At the DFT-HSE06 level, AsGaO₃ (R3m, No. 160) shows a cell volume per atom of 12.5 Å^3/atom. According to DFT-r2SCAN, TiC (P-6m2) has a cell volume per atom of 10.8 Å^3/atom. Measurements on TiC (Fm-3m) find a volume of 10.13 Å³/atom (diffraction).